Calculated properties

formula & space group & system & measured & theory & remark & result \\
\hline
BaTaNb2O6 & Amm2 & neutral O vacancy (next to 2 Nb and 2 Ta), 30-atom cell & - & DFT (PBE) & - & density of states within about 0.4 eV of the Fermi level 0.339 states/eV per atom \\
WMoS$_4$ & Pmma & nanosheet, 1 layer thick & - & rev-vdW-DF2 & - & cleavage energy 0.37 J/m2 \\
Bi$_4$SSe$_5$ & - & nanosheet & - & DFT (PBEsol) & doubtful & ionization potential 5.94 eV \\
HfZrSn$_2$S$_8$ & Pm & nanosheet, 1 layer thick & - & optB88-vdW & - & electron effective mass 0.74 m_e \\
TiS3 & P21/m & sheet, 1 layer & - & DFT (PBEsol) & doubtful: it includes the strain energy of another functional's geometry & formation energy -1.08 eV/atom \\
macedonite (lead titanate) & - & - & - & r2SCAN meta-GGA & - & calculated widest gap near the Fermi level 2.013 eV; calculated gap between filled and empty levels 2.013 eV \\
OsRuAl$_4$ & C2/m & - & - & DFT (PBEsol) & - & bulk modulus 191 GPa \\
ilmenite-type cadmium metastannate & - & (0001) facet, 14.8-Å-thick slab & - & DFT-LDA & - & ionization potential 6.69 eV \\
Na$_4$Cl$_3$Br & Immm & Se replacing Cl (site 1 of 2), 16.7% Se-doped, under -0.75% (100) epitaxial strain & - & PBE+D3(BJ) & - & net spin moment of the cell 1 μB; largest spin moment on one atom 0.479 μB \\
MoReS$_2$Te$_2$ & Imm2 & - & - & PW91+SOC & doubtful: the average over energy may be far from the value at the Fermi level itself, and can even change the other way & density of states within about 0.4 eV of the Fermi level 0.404 states/eV per atom \\
tritin tetroxide & P4$_2$/mbc & - & - & DFT (PBE) & - & electron effective mass 0.30 m_e \\
sodium thioarsenate & P-42$_1$c & - & - & rev-vdW-DF2 & - & calculated smallest direct gap 1.405 eV \\
GaAlAs$_2$ & P1 & neutral Al vacancy (site 3 of 3), supercell size: 24 atoms & - & DFT-LDA & - & calculated widest gap near the Fermi level 0.637 eV; calculated gap between filled and empty levels 0.000 eV \\
ilmenite-type magnesium metasilicate & - & - & MgSiO3 (Pbca): electronic permittivity = 2.69 (along b, 60 K, polarised infrared reflectance); MgSiO3 (clinoenstatite, P21/c): refractive index = 1.66 (at 589 nm); MgSiO3 (enstatite, Pbca): size of the birefringence = 0.009 (single crystal, at 589 nm, natural gem mineral) & DFT (PBEsol) & - & mean electronic relative permittivity 3.160; long-wavelength refractive index (mean over directions) 1.778; birefringence (extraordinary less ordinary index) -0.035 \\
LiBSe$_2$ & P3m1 & (11-20) facet, 3.5-Å-thick slab & - & HSE06@PBE & - & calculated smallest direct gap 3.546 eV \\
sodium indate & R-3m & (10-10) facet, 4.7-Å-thick slab & - & DFT (PBE) & - & mean distance to the nearest neighbour 2.130 Å; distance between the film's outermost nuclei 4.734 Å; shortest distance between two atoms 2.031 Å \\